DFT results

MACE-MPA-0 (machine-learned potential) predicts that Fe3Co6GeSi2 (P-3m1) has a cell volume per atom of 11.3 Å3/atom.
DFT (PBE) predicts that ordered Ga0.5Al0.5As (P3m1, no. 156) has a cell volume per atom of 23.7 Å3/atom.
Experiment gives HfN (Fm-3m) a volume of 11.53 Å³/atom (diffraction). DFT (PBE) predicts that B1 HfN has a cell volume per atom of 11.7 Å3/atom.
PET-OMAD-S (machine-learned potential) gives In3PAsSb (Imm2, no. 44) a cell volume per atom of 29.2 Å3/atom.
DFT (PBE) predicts that ordered Ga0.5Al0.5N (P3m1, no. 156) has a cell volume per atom of 11.2 Å3/atom.
PET-OMat-S (machine-learned potential) gives Cu2AgSn (Fm-3m, no. 225) a cell volume per atom of 16.1 Å3/atom.
DFT (PBEsol) gives ordered NbAs0.5P0.5 (Cc, no. 9) ((001)-plane biaxial strain: +1.6%) a cell volume per atom of 16.6 Å3/atom.
In the lab, PbSnO3 (Fd-3m) shows a volume of 15.39 Å³/atom (diffraction). DFT (PBEsol) predicts that cubic perovskite PbSnO3 has a cell volume per atom of 13.5 Å3/atom.